First-principles data

With LAK, we obtain for spinel CdCr2S4 (No. 227) (spins ferromagnetic) a highest spin magnetic moment among all atomic sites of 3.036 Bohr magnetons. As measured, CdCr2S4 (normal cubic spinel, Fd-3m) has an ordered moment of 3 μB (single crystal, for Cr, 2 K, SQUID magnetometry). With PET-OMat-S (machine-learned potential), we obtain for HfRhGe (No. 189) (-3% biaxial strain in the (0001) plane) a strain energy of 19.44 meV/atom and a ⟨σ∥⟩ (tension positive) of -6.135 GPa.